DFT results

GGA-PBE predicts that a (0 1 0)-oriented surface of Ca2PbO4 (space group Pbam, orthorhombic) (5.0 Å thick layer) has an electron affinity (EA) of 3.29 eV.

optB88-vdW predicts that a free-standing 2D crystal of WMoTeS3 (remark: doubtful) has an ionization potential (IP) of 4.94 eV.

optB88-vdW gives a neutral sulfur-on-tungsten antisite defect in a sheet of WS2 (S-rich case, periodic cell with 36 atoms) (remark: doubtful: it includes the strain energy of another functional's geometry) a formation energy of 3.36 eV.

r²SCAN predicts that substitutional tantalum on the molybdenum site (next to 8 Mo) in Mo3Re (space group P4/mmm, tetragonal) (4.17% Ta-doped) has an average DOS within approximately ±0.4 eV of the Fermi level of 0.751 states/eV per atom.

GGA-PBE predicts that a free-standing 2D crystal of NbSSe (space group R3m, rhombohedral) (4L) (remark: doubtful) has an E_vac − EF of 5.87 eV.

GGA-PBE gives a neutral Nb vacancy (site 1 of 3) in TaNb3P4 (space group P1) (24-atom cell) a calculated electronic gap between occupied and empty levels of 0.000 eV.

PBE+D3(BJ) predicts that the (11-20) surface of Al5AsSb4 (space group R3m) (6.4 Å film) has an ionization potential (IP) of 4.82 eV.

r²SCAN predicts that a (1 0 0)-oriented surface of Ga2AlAs3 (space group Imm2, orthorhombic) (4.0 Å thick layer) has a calculated direct band gap of 2.212 eV.

MACE-MPA-0 (machine-learned potential) predicts that substitutional bismuth on the tellurium site (site 2 of 4) in WMo3Se4Te4 (space group P3m1, trigonal) (substituted fraction x = 1/12) (remark: doubtful: it includes the strain energy of another functional's geometry) has an energy of substitution of 1.15 eV.

GGA-PBEsol gives cubic perovskite BaTiO3 an atomic volume of 12.5 A^3/atom. When BaTiO3 (Pm-3m) is measured, the volume is 12.86 Å³/atom (diffraction).

PBE+D3(BJ) predicts that a sheet of alpha-MgCl2 (space group R-3m) (1 layer) has a calculated bandgap energy of 6.08 eV. Experimentally, bulk MgCl2 (R-3m) has a band gap of 9.2 eV.

GGA-PBEsol gives a neutral missing silicon atom (next to 4 N) in BaSi6N8O (space group Imm2, orthorhombic) (32-atom simulation cell) (remark: doubtful: two programs disagree under PBEsol) a largest atomic spin magnetic moment of 0.982 μ_B.

LDA gives Cd substituting for Al (6-fold site) in delta-Pd2Al3 (space group P-3m1) (1 in 18) an average DOS within approximately ±0.4 eV of the Fermi level of 0.265 states/eV per atom.

GGA-PBEsol gives a (100) film of PdNi (about 13 Å thick ({111} on the underlying cubic axes), with Cu for the outermost Pd) an average DOS within approximately ±0.2 eV of the Fermi level of 1.446 states/eV per atom, a spin polarization near EF of -73.41 % and a largest atomic spin magnetic moment of 0.778 μ_B.

MACE-MPA-0 (machine-learned potential) predicts that MgPtO2 (space group R-3m, rhombohedral) (remark: without LO-TO splitting) has a highest-frequency Γ mode without LO–TO splitting of 568 cm^-1.

BLYP predicts that GeSiCSn (space group R3m, rhombohedral) has an average DOS within approximately ±0.2 eV of the Fermi level of 0.029 states/eV per atom.

LDA gives a (1 0 0)-oriented surface of Mg3NP (space group Pnma, orthorhombic) (5.9 Å thick layer) an ionization potential (IP) of 3.88 eV.

revPBE predicts that a (10-10)-oriented surface of TiMoN2 (space group P-3m1, trigonal) (4.9 Å thick layer) has an E_vac − EF of 3.89 eV.

GGA-PBE gives a (11-20)-oriented surface of InGaNAs (space group P3m1, trigonal) (5.6 Å thick layer) (remark: doubtful: it includes the strain energy of another functional's geometry) a specific surface energy of 0.55 J/m^2.

r²SCAN+rVV10 gives a neutral missing germanium atom (6-fold site) in Ge2SiN4 (space group R3m, rhombohedral) (28-atom simulation cell) a net spin magnetisation per cell of 4 μ_B and a largest atomic spin magnetic moment of 0.534 μ_B.

SevenNet-l3i5 (machine-learned potential) gives the (010) surface of CaZrCo4Si4 (space group C2/m) (3.8 Å film) a specific surface energy of 1.86 J/m^2.

PBE+D3(BJ) predicts that SbTaS2Se2 (space group P-6m2) has an average DOS within approximately ±0.4 eV of the Fermi level of 0.548 states/eV per atom, a VRH shear modulus G of 18.79 GPa, an isotropic Young's modulus in the Voigt–Reuss–Hill (VRH) scheme of 49.38 GPa, a single-crystal elastic constant C11 of 131.6 GPa, a single-crystal elastic constant C12 of 43.61 GPa and a single-crystal elastic constant C13 of 14.88 GPa.

GGA-PBE gives a (0 1 0)-oriented surface of TiVSi4 (space group P21/m, monoclinic) (7.1 Å thick layer) an E_vac − EF of 4.49 eV.

SCAN predicts that MgC2 (space group I4/mmm, tetragonal) (remark: doubtful: it includes the strain energy of another functional's geometry) has a formation enthalpy of 0.28 eV atom⁻¹. As measured, MgC2 (P42/mnm) has a formation enthalpy of 21 kcal/mol (298 K).